Calculated properties

As measured, GeO2 (rutile, P42/mnm) has a band gap of 4.68 eV (10 K, optical absorption). HSE06@PBE predicts that β-quartz GeO2 [P6222] has a calculated smallest direct gap of 4.927 eV.

PBE+U+D3(BJ) gives InAgO [Cmme, #67] a density of states within about 0.4 eV of the Fermi level of 0.127 states/eV per atom.

MACE-MPA-0 (machine-learned potential) predicts that ordered Sn0.5Si0.5S2 [P2, #3] has a bulk modulus of 22 GPa.

r²SCAN+D3(BJ) gives CdGa2As2 [Cmmm, #65] (external pressure of 6 GPa) a lattice constant a of 3.689 Å, a lattice constant b of 18.98 Å, a lattice constant c of 2.669 Å, a density of 7.139 g/cm³, a mean distance to the nearest neighbour of 2.568 Å and a shortest distance from Ga to its first shell of neighbours of 2.542 Å.